At the r2SCAN+U level, Li₃Fe₂PdF₁₂ (space group I4₁md) shows a heat of formation of -2.56 eV atom⁻¹. At the r2SCAN+rVV10 level, Au₂SiS₄ (space group I222) shows a heat of formation of -0.30 eV atom⁻¹. At the r²SCAN level, IrGe (space group P2₁3) shows a heat of formation of -0.17 eV atom⁻¹. In experiments on IrGe (Pnma), the formation enthalpy is -66.21 kJ/mol (direct synthesis calorimetry). At the r²SCAN level, Mn5CoGa2 (space group P-4m2) shows a heat of formation of -0.18 eV atom⁻¹. According to r2SCAN+rVV10, CuFeOF3 (space group P-1) has a heat of formation of -1.98 eV atom⁻¹. At the r²SCAN level, Pb(AsF6)F3 (space group C2/c) shows a heat of formation of -2.13 eV atom⁻¹. According to r²SCAN, MnCoSb (space group Pnma) has a heat of formation of -0.05 eV atom⁻¹. According to r²SCAN, K7Ni3O6 (space group P4/mmm) has a heat of formation of -1.23 eV atom⁻¹. According to r2SCAN+rVV10, NaAcTc₂O₆ (space group Cmcm) has a heat of formation of -2.34 eV atom⁻¹. According to GGA-PBE, BeAl₂SeS₃ (space group R3̄m) has a heat of formation of -0.97 eV atom⁻¹. At the r²SCAN level, NaYb(CO3)2 (space group R-3) shows a heat of formation of -2.17 eV atom⁻¹. At the r2SCAN+rVV10 level, Rb₃AgI₄ (space group P4̄2₁c) shows a heat of formation of -1.34 eV atom⁻¹.